Calculated properties

SbNO₂F₆ in Cmmm by rev-vdW-DF2 (remark: doubtful: two programs disagree under rev-vdW-DF2) => volume 13.5 Å³/atom
NbLaBa₂O₆ in Fm3̄m by r2SCAN => volume 16.4 Å³/atom [measured: NbLaBa2O6 (C2/m): volume 16.10 Å³/atom (diffraction)]
PdHf₂P in Cmcm by BEEF-vdW => volume 18.8 Å³/atom
Mo2Co3Si4 in Imm2, +3.6% biaxial strain in the (001) plane by MACE-MPA-0 (machine-learned potential) => volume 14.5 Å³/atom